Calculated properties

Calculations on PdPtGeSi in Pm, #6 with PET-MAD-S 1.6 (machine-learned potential) yield an atomic volume of 15.6 Å³/atom.

With GGA-PBE, we obtain for a neutral germanium-site vacancy (VGe) in rutile germania in P42/mnm, #136 (24-atom cell, Ge-rich) (remark: doubtful: it includes the strain energy of another functional's geometry) a ΔEf of 11.07 eV.

Calculations on Co2SiGe in P21, #4 with SevenNet-l3i5+D3(BJ) (machine-learned potential) yield an atomic volume of 11.3 Å³/atom.

With PET-OMAD-S (machine-learned potential), we obtain for a (110)-oriented surface of cubic aluminum arsenide (6.1 Å film) a γ_surf of 0.81 J m⁻².

With HSE06@PBE, we obtain for a (10-11)-oriented surface of GaAlO3 in R-3, #148 (12.1 Å film) a calculated direct band gap of 4.568 eV. When GaAlO3 (alloy, R-3c) is measured, the band gap is 6.45 eV (film, XPS energy-loss onset).

Calculations on a neutral Cr-on-Pt antisite in A15 Cr3Pt in Pm-3n (32-atom cell) with AM05 (remark: doubtful) yield a total magnetic moment per cell of 0.009 μB.

Calculations on a (10-10)-oriented surface of GaNbC2 in P63mc, #186 (8.9 Å film) with GGA-PBEsol (remark: doubtful: it includes the strain energy of another functional's geometry) yield a γ_surf of 1.84 J m⁻².

Calculations on SrSnO2 in P21/m with HSE06@PBE yield a calculated energy band gap of 2.63 eV.

Calculations on In3AlO6 in R3, #146 with DFT-LDA yield a calculated maximum gap around the Fermi energy of 1.517 eV and a calculated energy gap between occupied and unoccupied states of 1.517 eV.

Calculations on an ultrathin sheet of Sn3ZnO4 in Pmm2, #25 (2 layers) with HSE06@PBE yield a calculated direct band gap of 2.278 eV.

Calculations on a (11-20)-oriented surface of tungsten phosphide in P-6m2, #187 (11.2 Å film) with PET-MAD-S 1.6 (machine-learned potential) yield a γ_surf of 2.40 J m⁻².

With revTPSS, we obtain for cesium magnesium chloride in R-3m, #166 (remark: doubtful: it includes the strain energy of another functional's geometry) an enthalpy of formation of -2.04 eV per atom.

Calculations on a (100)-oriented surface of rutile titanium dioxide in P42/mnm, #136 (9.3 Å film) with WC yield a γ_surf of 0.88 J m⁻². As measured, TiO2 (rutile, P42/mnm) has a mean surface energy of 2.2 J/m² (anhydrous surface).

Calculations on a (001) film of SiO2 (about 8 Å thick, with Sn for the outermost Si) with HSE yield a valence band maximum below the vacuum level of 5.78 eV.

With GGA-PBE, we obtain for substitutional carbon on the nitrogen site (CN) (site 3 of 5) in GaAl2B2N5 in R3m, #160 (6.67% C) a maximum site-projected spin moment of 0.258 μB.

Calculations on the (001) surface of epsilon-Ti2N in P42/mnm (4.6 Å film) with GGA-PBE yield a γ_surf of 2.59 J m⁻².